Simulation summary

crystal; symmetry; system; experimental value; theory; remark; result
SbRh3; Pm-3m; +2.4% biaxial strain in the (001) plane, other dimensions held; -; PET-OMat-S (machine-learned potential); -; lowest optical phonon at the zone centre (negative if imaginary) 90.16 cm⁻¹
K4PdP2S8; P-1; -; -; r2SCAN meta-GGA; -; energy of formation -1.02 eV per atom
Mg2NBr; R-3m; -; -; r2SCAN meta-GGA; -; calculated band gap 2.83 eV
K2CrOCl5; Cm; -; -; DFT (PBEsol); doubtful; hole mass (harmonic mean over directions) 7.348 m_e
Zr2SSeTe2; P3m1; -; -; r²SCAN+D3(BJ); -; lowest optical phonon at the zone centre (negative if imaginary) 23.87 cm⁻¹
Be2HgZnSe4; Cm; +5.4% shear strain between [100] and [010]; -; MACE-MPA-0 (machine-learned potential); -; "energy relative to the unstrained cell 4.586 meV/atom; shear stress 1.234 GPa"
LiInS2 (lithium thioindate); R-3m; -; LiInS2 (Pna21): band gap 3.56 eV (295 K, optical transmittance); r2SCAN meta-GGA; -; calculated smallest direct gap 2.349 eV
Sc2AsPO6; R3m; -; -; MS-B86bl; -; energy of formation -2.40 eV per atom
PtIr; Pmmn; -; -; r2SCAN meta-GGA; -; "electron-phonon coupling constant λ 0.400; electrons' mean free path at 300 K 6.599 nm"
K2Cd2F4BrCl; I4mm; -; -; DFT (PBEsol); -; mean electron mass 0.41 electron masses
AgInTe2O8; C2/m; +3% biaxial strain in the (001) plane; -; DFT (PBEsol); doubtful: it relaxed to a cell whose proportions differ from the given one's by over 8%; volume 16.4 Å³ per atom
CaCdOSe; P63mc; -; -; r²SCAN+D4; -; "lowest optical phonon at the zone centre (negative if imaginary) 45.13 cm⁻¹; mean electronic relative permittivity 5.100; long-wavelength refractive index (mean over directions) 2.258"
Ti3CrN4; Pm-3m; -; -; BEEF-vdW; doubtful: the cell and its end members may not have kept one structure; energy of mixing from TiN and CrN in the Fm-3m structure -25.25 meV/atom
Al4BSb5; R3m; -; -; DFT (PBEsol); without LO-TO splitting; top optical phonon 543 cm⁻¹
TiPt5P; P4/mmm; -; -; DFT (PBEsol); -; bulk modulus 249 GPa
Sb3GaN4; P3m1; -; -; MACE-MPA-0 (machine-learned potential); -; volume 16.2 Å³ per atom